AlInGa4As6 (Cm) (under biaxial strain of +2.4% in the (001) plane) was studied in DFT (PBEsol), where its volume equals 24 Å³/atom.
double perovskite Cs2NaLaCl6 was studied in PBE0@PBE, where its computed band gap equals 7.3 eV.
Within DFT (PBEsol), RuNiAl2 (P4/mmm) (-1.5% uniaxial strain along [100]) is found to have a volume of 12 Å³/atom.
CaH12O6Br2 (P321) (uniaxial [0001] strain of -0.5%) was studied in DFT (PBEsol), where its lattice constant a equals 8.010 Å, its lattice constant c equals 3.901 Å, its density equals 2.359 g/cm³, its mean distance to the nearest neighbour equals 1.183 Å, its shortest distance from Ca to its first shell of neighbours equals 2.427 Å and its longest distance from Ca to its first shell of neighbours equals 2.556 Å. In the lab, unstrained CaH12O6Br2 (P321) shows a = 8.164, c = 4.016 Å (single crystal, X-ray diffraction) and a density of 2.295 g/cm³.
Within DFT (PBEsol), TiNbCN (P4/mmm) is found to have a formation energy of -1.2 eV/atom.
Within GW (G₀W₀@PBE), HfGeSi2O8 (Cmm2) is found to have a computed band gap of 4.9 eV.
ZnHfO3 (R3c) was studied in DFT (PBE), where its bulk modulus equals 164 GPa.
SrSc2TiO6 (R32) was studied in DFT (PBEsol), where its formation energy equals -3.2 eV/atom.
GaAl2B3N6 (P-6m2) was studied in rVV10, where its formation energy equals -0.3 eV/atom.
Within DFT (PBEsol), In3GaSbBi3 (Pmm2) (uniaxial [100] strain of -0.5%) is found to have a longest distance from Bi to its first shell of neighbours of 3.133 Å and a mean transverse strain of 0.220 %.
TiTa2Nb2N5 (C2/m) was studied in SevenNet-l3i5 (machine-learned potential), where its volume equals 11 Å³/atom.
α-TiO (under biaxial strain of -1% in the (001) plane) was studied in DFT (LDA), where its energy relative to the unstrained cell equals 2.923 meV/atom and its mean in-plane stress, positive in tension equals -4.795 GPa.
TaNbC2 (R-3m) was studied in DFT (r2SCAN), where its volume equals 11 Å³/atom.
Within DFT (PBEsol), CuAl2B6 (C2/m) is found to have a volume of 8 Å³/atom.
Within rev-vdW-DF2, MoSeTe (P3m1) (P3m1 order with 7% unlike pairs) is found to have a volume of 23 Å³/atom.
GaB5N3P3 (P-6m2) (at 0.5 GPa) was studied in HSE06@PBE, where its computed smallest direct gap equals 0.958 eV.
Within PBE+D3(BJ), HfPtS4 (P2/m) (uniaxial [001] strain of -4.5%) is found to have a hole mass (harmonic mean over directions) of 0.529 m_e, an energy relative to the unstrained cell of 12.59 meV/atom and a uniaxial stress, positive in tension of -4.440 GPa.
ZrNbN2 (P4/mmm) was studied in DFT (r2SCAN), where its density of states within about 0.2 eV of the Fermi level equals 0.415 states/eV per atom and its mean Fermi velocity equals 8.943 10⁵ m/s.
PbRuO3 (Pm-3m) was studied in DFT (PBE), where its density of states within about 0.2 eV of the Fermi level equals 0.525 states/eV per atom, its spin polarisation near the Fermi level equals -7.70 % and its largest spin moment on one atom equals 1.038 μB.
MnFe3Pt2Co2 (Pmmm) was studied in PET-OMat-S (machine-learned potential), where its formation energy equals -0.1 eV/atom.
Within DFT (LDA), Ti (Fm-3m) is found to have a volume of 16 Å³/atom. As measured, Ti (P63/mmc) has a volume of 17.64 Å³/atom (diffraction).
Within DFT (PBE), Lu2Si2O7 (C2/m) (under biaxial strain of +3% in the (001) plane) is found to have a hole mass (harmonic mean over directions) of 2.012 m_e and a mean in-plane stress, positive in tension of 6.244 GPa.
Within DFT (PBE), cubic BaTiO3 (Pm-3m) is found to have a volume of 13 Å³/atom. As measured, it has a volume of 12.89 Å³/atom (diffraction).
Ag2Mn3VO8 (P31c) was studied in PBE+U, where its volume equals 12 Å³/atom.
Pb2TiSnO6 (Pmm2) was studied in vdW-DF-cx, where its hole mass (harmonic mean over directions) equals 0.617 m_e.
Within PBE+D3(BJ), Ga2Al2PAs3 (Cm) is found to have a hole mass (harmonic mean over directions) of 0.229 m_e.
AlGaP2 (P3m1) was studied in r2SCAN+D3(BJ)-ATM, where its static dielectric constant equals 10.
Within DFT (r2SCAN), SnS2 (Fd-3m) (uniaxial [110] strain of -1%) is found to have a density of 4.298 g/cm³, a mean distance to the nearest neighbour of 2.572 Å, a shortest distance from S to its first shell of neighbours of 2.569 Å, a longest distance from S to its first shell of neighbours of 2.582 Å and a mean transverse strain of 0.217 %. When unstrained SnS2 (hexagonal, P-3m1) is measured, the density is 4.5 g/cm³.
AgY2Ge2 (P4/mbm) was studied in DFT (PBEsol), where its volume equals 21 Å³/atom.
Within MACE-MPA-0+D3(BJ) (machine-learned potential), hexagonal-diamond Ge (-2.4% (10-10) biaxial strain, out-of-plane dimension fixed) is found to have a lowest optical phonon at the zone centre (negative if imaginary) of 69.05 cm⁻¹.
Ni3Cd2Ga (P4/mmm) was studied in MACE-MPA-0 (machine-learned potential), where its bulk modulus equals 114 GPa.
Within PBE+D3(BJ), SeO2 (Pmc21) (+2% biaxial strain in the (001) plane, other dimensions held) is found to have a mean distance to the nearest neighbour of 1.705 Å, a shortest distance from Se to its first shell of neighbours of 1.636 Å and a longest distance from Se to its first shell of neighbours of 1.846 Å.